First-principles data

Nb6IrAu (space group Pm-3, No. 200) by DFT (LDA) → electronic DOS in a window of about ±0.4 eV centered on the Fermi energy 0.936 states/eV per atom
La2Y2O (space group P4/mmm), Lu substituting for Y (14-fold site), 1 in 12 by DFT-r2SCAN → substitutional energy 0.00 eV
CoPd (space group P3m1, No. 156), Li-for-Pd substitution (Li_Pd) (site 3 of 6), with 16.7% lithium by DFT-HSE06 (remark: doubtful: the cells may be in different spin or electronic states, so their differences needn't come from the stated change) → electronic DOS in a window of about ±0.4 eV centered on the Fermi energy 0.370 states/eV per atom, degree of spin polarisation around E_F -34.87 %, net spin magnetic moment per cell 13.61 μ_B
V3W5 (space group Im-3m, No. 229), Zr-for-W substitution (Zr_W) (next to 8 W), 1 out of 20 by DFT-PBEsol → substitutional energy 1.37 eV
SrAu2SiSe4 (space group I222, No. 23) by DFT-HSE06 → formation energy per atom -0.80 eV atom⁻¹
pyrochlore Ca2Nb2O7, Ba-for-Nb substitution (Ba_Nb), 1 out of 8 by DFT (LDA) → net spin magnetic moment per cell 3 μ_B, maximum local spin moment 0.423 μ_B
Lu2ScAlO6 (space group C2/m, No. 12), Ti-for-Sc substitution (Ti_Sc), 1 out of 4 by DSH → calculated highest occupied to lowest unoccupied eigenvalue gap 4.496 eV, net spin magnetic moment per cell 1 μ_B, maximum local spin moment 0.768 μ_B
Sc3Ga3Al2N8 (space group C2/m, No. 12) by DFT-HSE06 → calculated maximum gap around the Fermi energy 3.051 eV, calculated highest occupied to lowest unoccupied eigenvalue gap 3.051 eV
(11-20) SrCu3 surface (space group R-3m, No. 166), 6.2 Å slab by vdW-DF-cx → WF 3.28 eV
WC-type NbN (space group P-6m2), Sb substituting for Nb, 1 in 18 by DFT-HSE06 → substitutional energy 6.10 eV
HfZr2PtAu2Al3 (space group Amm2) by PET-OMAD-S (machine-learned potential) → V/N 17.8 Å^3/atom
GaAs (space group P4_2/mnm, No. 136) by PET-OMat-S+D3(BJ) (machine-learned potential) → V/N 24.3 Å^3/atom [measured: GaAs (F-43m): volume 22.59 Å³/atom (diffraction)]